GaSc$_{3}$O$_{6}$ in R3, cell parameters taken from In$_{3}$GaO$_{6}$ by r²SCAN → calculated band gap 4.39 eV
TiSSe in P3m1, cell parameters taken from HfSSe by PBE+D3(BJ) → calculated band gap 0.15 eV
Mg$_{3}$PAs in Pmm2, (001) biaxial strain, ε = +3% by GW (G0W0@PBE) → calculated band gap 1.81 eV
Pb2HfTiO6 in P4/mmm by PBEsol → calculated band gap 1.59 eV
ordered MgSn$_{0.5}$Ge$_{0.5}$O$_{3}$ in R3, (0001) biaxial strain, ε = +1% by PBE+D3 → calculated band gap 2.84 eV
H4ScNF4 in I4/mcm, at 2 GPa by HSE06 → calculated band gap 8.30 eV
Ge8Se3Te5 in Cm, +1.5% biaxial strain in the (001) plane by rev-vdW-DF2 → calculated band gap 0.17 eV
BiSr$_{2}$AsO$_{6}$ in I4/m by HSE06@PBE → calculated band gap 2.72 eV
SnZrBa$_{2}$O$_{6}$ in P4/mmm by PBE → calculated band gap 1.93 eV [experimental value: BaZr0.5Sn0.5O3 (alloy, Pm-3m): band gap 4.2 eV (UV-vis diffuse reflectance at room temperature)]
ordered Sn$_{0.5}$Ge$_{0.25}$Si$_{0.25}$O$_{2}$ in Cmmm, (010) biaxial strain, ε = -1% by PBE0@PBE → calculated band gap 4.30 eV
ordered GeTe$_{0.5}$Se$_{0.5}$ in Pmc2$_{1}$ by r²SCAN → calculated band gap 0.74 eV
MoW$_{2}$O$_{9}$ in P$\bar{3}$m1, (0001) biaxial strain, ε = +0.75% by PBE → calculated band gap 0.22 eV
ordered SnSiTe$_{2.25}$S$_{0.75}$ in P1 by HSE06 → calculated band gap 1.47 eV
zinc-blende Si$_{0.5}$Ge$_{0.5}$ by PBEsol → calculated band gap 0.46 eV [experimental value: Si0.5Ge0.5 (alloy, amorphous): optical gap 1.43 eV (film, hydrogenated a-Si,Ge:H, about 50 at.% Ge, magnetron sputtered, Tauc plot)]
GeSe$_{2}$, nanosheet, strained +3.2% along both in-plane axes by HSE06 → calculated band gap 0.74 eV
Li$_{6}$NBr$_{3}$ in Fm$\bar{3}$m by rSCAN → calculated band gap 2.72 eV